{"formula": "Mg2Sn3O5", "sg": "R3m", "xc": "GGA-PBEsol", "density ρ [g cm⁻³]": 5.306, "nearest-neighbor distance averaged over all atoms [angstrom]": 2.114, "a-axis lattice constant [angstrom]": 3.281, "c-axis lattice parameter [angstrom]": 48.83, "mean bond length between the Sn site and its 4 nearest neighbours [angstrom]": 2.311}
{"formula": "Cd2Bi", "sg": "P6/mmm", "xc": "PET-OMAD-S (machine-learned potential)", "wavenumber of the lowest-lying optical phonon at the Brillouin zone centre (negative if imaginary) [cm^-1]": -28.57}
{"formula": "WVSi", "sg": "I4mm", "xc": "revTPSS", "mean density of states in a window of roughly ±0.2 eV centred on EF [states/eV per atom]": 0.802, "⟨vF⟩ [10⁵ m/s]": 3.710}
{"formula": "CuGe2", "sg": "I4/mcm", "case": "relaxed from Fmmm", "xc": "LAK", "mean density of states in a window of roughly ±0.2 eV centred on EF [states/eV per atom]": 0.330}
{"formula": "MnFe2CoNi8", "sg": "P4/mmm", "case": "uniaxial strain ∥ [001]: -1.5%", "xc": "GGA-PBE", "volume [Å³/atom]": 11.1}
{"formula": "ScYAl2O6", "sg": "P-3m1", "xc": "optB88-vdW", "calculated bandgap [eV]": 3.93}
{"formula": "YScAl2N4", "sg": "R-3m", "xc": "GGA-PBE", "calculated bandgap [eV]": 0.28}
{"formula": "ordered Ge0.3125Si0.6875", "sg": "Pm", "case": "+0.5% (001) biaxial strain", "xc": "Tersoff (force field)", "volume [Å³/atom]": 21.0}
{"formula": "B2 LuAu", "sg": "Pm-3m", "case": "+3% biaxial strain in the (001) plane", "xc": "LAK", "⟨vF⟩ [10⁵ m/s]": 7.634, "⟨σ∥⟩ (tension positive) [GPa]": 2.900}
{"formula": "BaNbMnAs2", "sg": "I-4m2", "xc": "GGA-PBE", "mean density of states in a window of roughly ±0.2 eV centred on EF [states/eV per atom]": 0.469, "spin polarization around the Fermi energy [%]": -29.04, "maximum local spin moment [Bohr magnetons]": 3.224}
{"formula": "ordered Hf0.25Zr0.75O2", "sg": "C222", "case": "+2.25% biaxial strain in (001), no Poisson relaxation", "xc": "MACE-MPA-0 (machine-learned potential)", "E_strain [meV/atom]": 15.02, "⟨σ∥⟩ (tension positive) [GPa]": 6.970}
{"formula": "HgSnSeTe", "sg": "P-6m2", "xc": "rev-vdW-DF2", "mean density of states in a window of roughly ±0.2 eV centred on EF [states/eV per atom]": 0.353}
{"formula": "NaGdO2", "sg": "I41/amd", "case": "+2% biaxial strain in the (001) plane", "xc": "LDA+U", "magnetic moment [μ_B/atom]": 1.75}
{"formula": "ordered MgS0.6Se0.4", "sg": "R3m", "xc": "PET-MAD-S 1.6 (machine-learned potential)", "remark": "without LO-TO splitting", "highest-frequency Γ mode without LO–TO splitting [cm^-1]": 402}
{"formula": "monoclinic CoGe", "sg": "C2/m", "case": "-1.6% biaxial strain in the (001) plane", "xc": "PET-OMat-S (machine-learned potential)", "volume [Å³/atom]": 13.1}
{"formula": "YIn2N3", "sg": "Immm", "case": "+1.6% biaxial strain in the (001) plane", "xc": "GGA-PBE", "volume [Å³/atom]": 13.9}
{"formula": "Sr4PtO6", "sg": "R-3c", "xc": "HSE06@PBE", "calculated smallest valence-to-conduction band gap at the same k-point [eV]": 3.956}
{"formula": "PbFCl", "sg": "P63/mmc", "case": "uniaxial strain ∥ [0001]: -1%", "xc": "GGA-PBEsol", "remark": "doubtful", "CBM effective mass [mₑ]": 0.59}
{"formula": "Cd2Sn2AsP3", "sg": "Fmm2", "xc": "HSE03", "calculated bandgap [eV]": 0.28}
{"formula": "ordered Mg0.5Zn0.5Cl2", "sg": "C2/m", "case": "+1.6% (100) biaxial strain", "xc": "PBE+D3(BJ)", "remark": "doubtful", "harmonic mean of the directional hole effective masses [mₑ]": 2.099}
{"formula": "Ca2HfZrO6", "sg": "P4/mmm", "xc": "SevenNet-0 (machine-learned potential)", "E_form [eV atom⁻¹]": -3.19}
{"formula": "ordered Sn0.5Si0.5O2", "sg": "C2", "case": "+1% (010) biaxial strain", "xc": "DFT-LDA", "CBM effective mass [mₑ]": 0.60}
{"formula": "InGaAlP3", "sg": "Cm", "case": "[010] axis strained by +1%, remaining dimensions unchanged", "xc": "PBE+D3(BJ)", "harmonic mean of the directional hole effective masses [mₑ]": 0.242}
{"formula": "rock-salt KCl", "sg": "Fm-3m", "xc": "PET-OMAD-S (machine-learned potential)", "longitudinal sound velocity vl (polycrystalline) [km s⁻¹]": 3.899, "polycrystalline transverse sound velocity [km s⁻¹]": 2.194, "Debye characteristic temperature from elastic data [K]": 232.9, "experimental value": "longitudinal speed of sound = 3.93 km/s (from the elastic moduli and density), transverse speed of sound = 2.182 km/s (rock salt, 298 K, Hill average from single-crystal elastic constants, ultrasonic pulse), Debye temperature = 233 K"}
{"formula": "Ru9Rh", "sg": "P-6m2", "case": "+1.2% biaxial strain in the (0001) plane", "xc": "GFN1-xTB (tight binding)", "volume [Å³/atom]": 14.4}
{"formula": "Ti4W3IrSi8", "sg": "Pm", "case": "P = 4 GPa", "xc": "DFT-LDA", "mean density of states in a window of roughly ±0.4 eV centred on EF [states/eV per atom]": 0.613}
{"formula": "Zn5S3Se2", "sg": "R3m", "case": "-2% uniaxial strain along [1-100]", "xc": "GGA-PBE", "E_strain [meV/atom]": 2.425, "uniaxial stress (tension positive) [GPa]": -1.632}
{"formula": "Zr12MnCoTe4", "sg": "P-62m", "case": "+3% (0001) biaxial strain", "xc": "AM05", "mean density of states in a window of roughly ±0.4 eV centred on EF [states/eV per atom]": 0.768}
{"formula": "Mg2Cu", "sg": "P6222", "xc": "PET-OMat-S (machine-learned potential)", "volume [Å³/atom]": 18.0, "experimental value": "Mg2Cu (Fddd): volume = 18.22 Å³/atom (diffraction)"}
{"formula": "KLiO8I2", "sg": "R-3m", "case": "P = 2.5 GPa", "xc": "GLLB-SC", "CBM effective mass [mₑ]": 0.62}
{"formula": "cubic SrMn7O12", "xc": "PBE+U", "calculated Eg sampled on the k-grid (possibly larger than the full-zone gap, set to 0 when less than 0.1 eV) [eV]": 0.00}
{"formula": "Ti4CAs", "sg": "I-4m2", "xc": "GGA-PBEsol", "volume [Å³/atom]": 16.2}